VI2 (P-3m1): calculated and measured properties

Bulk modulus: calculated: DFT-LDA 24.31 GPa; PBE+D3(BJ) 22.82 GPa; PET-OMat-S+D3(BJ) (machine-learned potential) 23.26 GPa | lab: 27.4 GPa
Lattice constant c: calculated: PBE+D3(BJ) 6.494 Å | lab: 6.75 Å (CdI2 type, 298 K); 6.753 Å (CdI2 type); 6.76 Å